AgCd2GaSe4 in #8, +1% (010) biaxial strain; r2SCAN; energy relative to the unstrained cell 1.089 meV/atom; mean in-plane stress, positive in tension 0.742 GPa
C6H5FN2 in P-1, at 4 GPa; GLLB-SC (remark: doubtful); mean electron mass 4.74 m_e
rutile NbO2 in #136; SevenNet-l3i5 (machine-learned potential); volume 12.2 Å³/atom; vs measured: NbO2 (I41/a): volume 11.59 Å³/atom (diffraction)
Ti3Si2GeN8 in Cm, at 10 GPa; HSE06; volume 9.5 Å³/atom